First-principles data

When δ-titanium dihydride (ε_[110] = +1%, uniaxial) is calculated with LDA, the volume is 6.8 Å³/atom. Experiment gives unstrained TiH2 (Fm-3m) a volume of 7.42 Å³/atom (diffraction).

We ran PBEsol on Ti2Mn2Rh2AlGe (P-4m2) and found that its volume is 13.0 Å³/atom.

When MgHg7Te8 (I-42m) is calculated with PBEsol, the volume is 34.5 Å³/atom.

We ran r2SCAN on rosiaite (lead metaantimonate) (ε_[1-100] = +1.5%, uniaxial) and found that its volume is 14.6 Å³/atom. As measured, unstrained PbSb2O6 (P-31m) has a volume of 14.54 Å³/atom (diffraction).

We ran r2SCAN on KNiO6I (P312, no. 149) (ε_[0001] = -1.2%, uniaxial) and found that its volume is 14.2 Å³/atom.

We ran PET-OMAD-S (machine-learned potential) on Ru3Ga2B2 (Cmmm, no. 65) (ε_[001] = +1.2%, uniaxial) and found that its volume is 11.2 Å³/atom.

When tungsten dioxide (Pbcn, no. 60) is calculated with vdW-DF, the volume is 11.4 Å³/atom. Experiment gives WO2 (P21/c) a volume of 11.09 Å³/atom (diffraction).

We ran PET-OMAD-S (machine-learned potential) on Hf4Pt2In5 (P2/m, no. 10) ((001) in-plane biaxial strain of -2.25%) and found that its volume is 20.0 Å³/atom.

When Sc2NbSb (P4/mmm, no. 123) is calculated with PBEsol, the volume is 20.4 Å³/atom.

When SnGeSe2 (Pmn21, no. 31) (ε_[100] = -0.5%, uniaxial) is calculated with rev-vdW-DF2, the volume is 25.4 Å³/atom.

When Au6CdAs (Pmm2, no. 25) is calculated with MS-PBEl, the volume is 17.5 Å³/atom.

We ran PBEsol+D3(BJ) on Ag7Ga2 (P-3m1, no. 164) and found that its volume is 15.8 Å³/atom.

When NbRuCoPt (Pmmm, no. 47) is calculated with PET-OMat-S (machine-learned potential), the volume is 14.3 Å³/atom.

When Cu2Se3 (Immm) is calculated with AM05, the volume is 19.3 Å³/atom.

We ran HSE06 on RhGa2Al6 (P-62m, no. 189) and found that its volume is 16.4 Å³/atom.

When Mn4Co5 (I4/mmm, no. 139) (ε_[100] = +2.4%, uniaxial) is calculated with PBEsol, the volume is 11.0 Å³/atom.

When AuIn2 (Pnma) (-1% biaxial strain in the (001) plane) is calculated with PBEsol, the volume is 21.6 Å³/atom. Experimentally, unstrained AuIn2 (Fm-3m) has a volume of 22.91 Å³/atom (diffraction).

When LiVSe2 (R3m, no. 160) ((0001) in-plane biaxial strain of +0.75%) is calculated with HSE06, the volume is 16.7 Å³/atom.

We ran HSE06 on TaNi (Pm-3m, no. 221) and found that its volume is 14.2 Å³/atom.

When thoreaulite (Ta2SnO6) ((010) in-plane biaxial strain of -4.5%) is calculated with HSE06, the volume is 12.3 Å³/atom. Experiment gives unstrained Ta2SnO6 (Cc) a volume of 12.85 Å³/atom (diffraction).

When SrCd5P4 (P-3m1) is calculated with r2SCAN, the volume is 22.8 Å³/atom.

We ran r2SCAN on Sc5Sb (Cmmm, no. 65) (pressurized to 0.5 GPa) and found that its volume is 23.3 Å³/atom.

When BNH2 (P43212, no. 96) (pressurized to 1 GPa) is calculated with PET-MAD-S 1.6+D3(BJ) (machine-learned potential), the volume is 8.6 Å³/atom. As measured, BNH2 (P43212) at ambient pressure has a volume of 10.14 Å³/atom (diffraction).

We ran PBEsol on BaCdIrZn6 (P3m1) and found that its volume is 18.1 Å³/atom.